Simulation summary

Compound	Space group	Case	Functional	Result	experiment
Y₂MgAg₃	P3̄m1	-	r²SCAN	net spin moment 0.00 μB/atom	-
(111)-oriented Sc₄OsPt₃ surface	Im3̄m	-	r²SCAN	E_surf 1.87 J m⁻²	-
(112)-oriented La₅Si₃O surface	I4/mcm	-	r²SCAN	work function 2.37 eV	-
ZrSeS	P3m1	-	r2SCAN+rVV10	highest directional κL at room temperature (r2SCAN+vdW) 12.6 W/mK	-
CoTa₃S₆	P6₃22	-	r2SCAN+rVV10, with independent particles	k_film(365 nm) 1.44; optical constant n of the film at a wavelength of 365 nm 3.35	-
Ho₅ZnSe₄	I4/m	-	isotropic Eliashberg theory in r2SCAN	Tc (isotropic Migdal–Eliashberg) 0.0 K	-
In2GaSn	P4/mmm	-	r2SCAN+rVV10	G-modulus 7 GPa; Young modulus 19 GPa	-
M'-LuTaO4	P2/c	-	G0W0 with spin-orbit coupling	theoretical band gap 6.26 eV	-
ZrTa2N4	Cmcm	-	r²SCAN	intermediate principal plasma energy normalized to the largest 0.82; integrated solar absorptance A_sol of an optically flat surface 57 %; daylight transmittance at a film thickness of 10 nm 56 %; plasmonic figure of merit −ε′/ε″ at 633 nm 0.00; reflectance at 633 nm 37 %; polarised reflectance contrast ΔR at 633 nm 30 points	-
HgCdTe2	P-4m2	-	strained cells' levels (r2SCAN, without spin-orbit coupling)	electron deformation potential 5.5 eV	-
Ca2GaGeN	P21/m	-	r2SCAN+rVV10	largest eigenvalue of κ_lat (r2SCAN, phonon BTE, T = 300 K) 4.94 W/mK	-
CaCu₂O₄	I4₁/a	-	r²SCAN	lattice thermal conductivity along the a axis at room temperature from the Boltzmann transport equation with r2SCAN 15.06 W/mK; κ_lat,b (300 K, BTE, r2SCAN) 15.06 W/mK; lattice thermal conductivity κL in the c direction at room temperature from the phonon BTE with the r2SCAN functional 20.01 W/mK; r2SCAN BTE mean free path Λ50 at 50% thermal conductivity accumulation at room temperature 59.7 nm; direction-averaged phonon thermal conductivity of the isotopically pure crystal at room temperature from the Boltzmann transport equation with r2SCAN 16.91 W/mK; four-phonon contribution to the total scattering rate of heat-carrying phonons at room temperature (BTE, r2SCAN) 3.6 %	-
chalcopyrite LiInSe₂	-	temperature: 300, mass of: Li, mass: 63.5	Boltzmann equation in r2SCAN, with Li's mass set to 63.5	wave-like tunneling fraction of the lattice thermal conductivity at room temperature from the Boltzmann transport equation in r2SCAN with the mass of one element altered 2.19 %; relative weight of four-phonon processes in the scattering of heat-conducting phonons at room temperature after changing the mass of one atomic species (r2SCAN Boltzmann transport) 15.4 %; phonon MFP at 50% κL accumulation at room temperature from the r2SCAN BTE with the atomic mass of one element modified 71.3 nm; a-axis lattice thermal conductivity κ_lat at room temperature with mass substitution on one element (r2SCAN, phonon BTE) 4.33 W/mK; r2SCAN lattice thermal conductivity κ_lat in the b direction at room temperature from the Boltzmann transport equation with one element's mass altered 4.33 W/mK; c-axis lattice thermal conductivity at room temperature from the Boltzmann transport equation in r2SCAN with the atomic mass of one element altered 5.83 W/mK	-
Ta₂Co₃Si	P6₃/mmc	-	r²SCAN	volume 12.5 Å^3/atom	-
LiPd₆Al	P4/mmm	-	r²SCAN	E_f -0.43 eV per atom	-
zircon LuVO₄	-	temperature: 300, grain: 20, mass of: Lu, mass: 45.0	Boltzmann equation in the hybrid HSE06, with Lu's mass set to 45	proportion of lattice thermal conductivity due to interband phonon tunnelling at room temperature (Boltzmann transport, HSE06, modified mass for one element) 6.22 %; relative contribution of four-phonon processes to the scattering of heat-carrying modes at room temperature, from the HSE06 Boltzmann transport equation with the atomic mass of one element modified 8.8 %; Λ50% of κL accumulation (300 K, BTE, HSE06, one element's mass changed) 17.1 nm; a-axis phonon thermal conductivity κph at room temperature from HSE06 Boltzmann transport with one element's mass artificially changed 8.42 W/mK; BTE-calculated LTC along the b axis at room temperature using the HSE06 hybrid functional with one element assigned a different mass 8.42 W/mK; lattice thermal conductivity along the c axis at room temperature (BTE, HSE06) with the atomic mass of one element altered 10.97 W/mK	-
Cd₂ZnSe₃	Imm2	-	AMSET without the carriers' screening of phonons (r2SCAN's bands fitted to HSE06's, with spin-orbit coupling)	AMSET electron drift mobility at T = 600 K 157 cm² V⁻¹ s⁻¹; AMSET-calculated power factor (PF) at 600 K, maximised over electron concentration 4.1 μW/(cm K²); AMSET-predicted Seebeck coefficient α at 600 K for 10¹⁹ cm⁻³ electron doping -145 μV/K; maximum n-type thermoelectric figure of merit at 600 K for an assumed κL 0.20; electron drift mobility along the second-best axis at T = 600 K from AMSET 158 cm² V⁻¹ s⁻¹; Fröhlich scattering rate for electrons in the pristine material at 600 K 80.4 per ps	-
Ba2Cu2ThS5	C2/m	-	an optimally tuned hybrid with spin-orbit coupling	theoretical band gap 2.19 eV	band gap 1.86 eV (single crystal, single-crystal optical measurement)
Ca₃Nb₂O₈	I4₁/a	-	HSE	theoretical smallest direct band-gap energy Eg,dir 5.23 eV	-
chalcopyrite LiInTe₂	I4̄2d	temperature: 300, mass of: In, mass: 27.0	Boltzmann equation in r2SCAN, with In's mass set to 27	Tr(κph)/3 at room temperature from the phonon Boltzmann equation at the r2SCAN level, with one atomic species assigned a different mass 4.99 W/mK; lattice thermal conductivity along the most conductive direction at room temperature (BTE, r2SCAN, atomic mass of one element changed) 6.08 W/mK; lattice thermal conductivity along the least conductive direction at room temperature (BTE, r2SCAN, one element's atomic mass modified) 4.44 W/mK; κL,max/κL,min at room temperature (r²SCAN, BTE, mass of one element modified) 1.37; isotopically pure average lattice thermal conductivity at room temperature (r2SCAN, BTE, one element's mass changed) 5.13 W/mK; average frequency-normalised phonon broadening at room temperature from Boltzmann transport in r2SCAN with a modified mass for one element 1.25 %	-
SrHf₃N₄	R3̄m	-	r²SCAN	net spin moment 0.00 μB/atom	-
RaZrO3	Pm-3m	-	r2SCAN with independent particles and HSE06's gap	Abbe value 36.5; polarization-dependent absorption edge shift 0.00 eV; IPA optical dielectric constant 4.23; theoretical maximum solar cell efficiency for a film 500 nm thick 0.0 %; absorption coefficient at 589 nm 0.00 per μm	-
hexagonal La₂O₃	P3̄m1	element: O	HSE06, with a core hole and no reference	mean O 1s core-level binding energy from HSE06 core-hole calculations 525.82 eV	-
YPd₃S₄	Pm3̄n	-	r²SCAN	E_f -1.05 eV per atom	-
Mg4ZrN4	P-1	-	r2SCAN+rVV10	E_f -1.15 eV per atom	-
BiO₂	C2/c	-	r²SCAN	G-modulus 46 GPa; Young modulus 115 GPa	-
MnGa₂	P4/mmm	gap: HSE06	r2SCAN, with independent particles	thickness needed to block 193 nm light to OD 3 45 nm; optical constant n of the film at a wavelength of 193 nm 1.37; k_film(193 nm) 2.43	-
ordered Mg₀.₂Zn₀.₈Se	P3m1	-	AMSET without the carriers' screening of phonons (r2SCAN's bands fitted to HSE06's, with spin-orbit coupling)	relative contribution of polar optical phonons to electron scattering in the pure crystal at 600 K 96 %; thermoelectric power factor (PF) anisotropy ratio, best/worst axis, with electron doping optimised for the best axis (AMSET, T = 600 K) 3.4; maximum n-type power factor along the best axis at 600 K (AMSET) 3.8 μW/(cm K²); AMSET n-type conductivity at 600 K for n = 10¹⁹ cm⁻³ 129 S/cm; electron drift mobility μ computed using AMSET at a carrier density of 10¹⁹ cm⁻³ and 600 K 80 cm² V⁻¹ s⁻¹	-
orthorhombic MgSnN₂	-	-	HSE	theoretical smallest direct band-gap energy Eg,dir 2.32 eV; theoretical energy gap including spin-orbit interaction 2.32 eV; volumetric mass density 5.13 g/cm3; formation energy ΔEcp relative to the most competing phases -35 meV atom⁻¹	MgSnN2 (alloy, Fm-3m): band gap 2.3 eV
Ag5BiO4	P21/c	-	r²SCAN	net spin moment 0.00 μB/atom	-
ordered Mg₀.₂₅Hg₀.₇₅S	I4̄2m	-	HSE	theoretical band gap 1.37 eV	-
Ba₂Mg(BO₃)₂	R3̄m	-	r²SCAN	volumetric mass density 5.05 g/cm3; formation energy ΔEcp relative to the most competing phases -31 meV atom⁻¹; cohesive energy 6.19 eV per atom	-